First-principles data

TlSe-type GaInSe2 (+1.2% biaxial strain in the (001) plane) was studied in r2SCAN, where its lattice constant a equals 8.218 Å, its lattice constant c equals 6.302 Å, its density equals 5.345 g/cm³, its mean distance to the nearest neighbour equals 2.613 Å, its shortest distance from Ga to its first shell of neighbours equals 2.433 Å and its longest distance from Ga to its first shell of neighbours equals 2.433 Å. Experimentally, unstrained GaInSe2 (I4/mcm) has a = 8.051, c = 6.317 Å (X-ray diffraction).
Within r2SCAN, Ba3O (Cmme) is found to have a lattice constant a of 6.399 Å, a lattice constant b of 20.87 Å, a lattice constant c of 6.697 Å, a density of 3.178 g/cm³ and a mean distance to the nearest neighbour of 3.017 Å.
Within r2SCAN, Ca8Pd6CuAg intermetallic (Fmm2, no. 42) (-3% biaxial strain in the (100) plane) is found to have a lattice constant a of 8.247 Å, a lattice constant b of 8.521 Å, a lattice constant c of 21.14 Å, a density of 5.056 g/cm³, a mean distance to the nearest neighbour of 2.802 Å and a shortest distance from Cu to its first shell of neighbours of 2.513 Å.
Within PBEsol, strontium cobalt rhodium phosphide (SrCoRh4P2) (Immm, no. 71) is found to have a lattice constant a of 3.795 Å, a lattice constant b of 6.750 Å, a lattice constant c of 9.255 Å, a density of 8.687 g/cm³ and a mean distance to the nearest neighbour of 2.354 Å.
Ge2Nb2SiTi3Zr (Amm2, no. 38) (-2.4% biaxial strain in the (010) plane) was studied in r2SCAN, where its lattice constant a equals 3.571 Å, its lattice constant b equals 12.19 Å, its lattice constant c equals 6.713 Å, its density equals 6.751 g/cm³, its mean distance to the nearest neighbour equals 2.594 Å and its shortest distance from Ge to its first shell of neighbours equals 2.621 Å.
Within r2SCAN, LaNi intermetallic (Cmcm, no. 63) (+2% biaxial strain in the (001) plane) is found to have a lattice constant a of 3.899 Å, a lattice constant b of 11.22 Å, a lattice constant c of 4.214 Å, a density of 7.116 g/cm³, a mean distance to the nearest neighbour of 2.797 Å and a shortest distance from La to its first shell of neighbours of 2.952 Å. Measurements on LaNi (Cmcm) find a = 3.907, b = 10.81, c = 4.396 Å (on the paper's own axes).
Within PBEsol, In2ZrTiF10 (C2/m) is found to have a lattice constant a of 10.16 Å, a lattice constant b of 7.687 Å, a lattice constant c of 7.983 Å, a density of 3.413 g/cm³, a mean distance to the nearest neighbour of 2.010 Å and a β of the conventional cell of 119.3 °.
Within rev-vdW-DF2, As2BiSb (R3m, no. 160) is found to have a lattice constant a of 4.056 Å, a density of 7.064 g/cm³ and a mean distance to the nearest neighbour of 2.783 Å.
lithium aluminum oxide (LiAlO2) (P63/mmc, no. 194) was studied in HSE06, where its lattice constant a equals 2.862 Å, its lattice constant c equals 10.90 Å, its density equals 2.831 g/cm³, its mean distance to the nearest neighbour equals 1.791 Å, its shortest distance from O to its first shell of neighbours equals 1.747 Å and its longest distance from O to its first shell of neighbours equals 1.920 Å. In the lab, LiAlO2 (γ, P41212) shows a density of 2.61 g/cm³ (theoretical (X-ray) density, from crystallographic data).
SSeZn2 (Cm, no. 8) (+0.5% uniaxial strain along [100]) was studied in r2SCAN, where its lattice constant a equals 14.55 Å, its lattice constant b equals 3.899 Å, its lattice constant c equals 6.758 Å, its density equals 4.744 g/cm³, its mean distance to the nearest neighbour equals 2.369 Å and its shortest distance from S to its first shell of neighbours equals 2.332 Å.
F4La2SrTe2 (I4/mmm, no. 139) was studied in HSE06, where its lattice constant a equals 4.231 Å, its lattice constant c equals 21.24 Å, its density equals 6.085 g/cm³, its mean distance to the nearest neighbour equals 2.716 Å, its shortest distance from La to its first shell of neighbours equals 2.639 Å and its longest distance from La to its first shell of neighbours equals 2.639 Å.
scandium telluride (ScTe3) (Cmcm, no. 63) was studied in rev-vdW-DF2, where its lattice constant a equals 4.259 Å, its lattice constant b equals 24.69 Å, its lattice constant c equals 4.264 Å, its density equals 6.338 g/cm³ and its mean distance to the nearest neighbour equals 3.007 Å.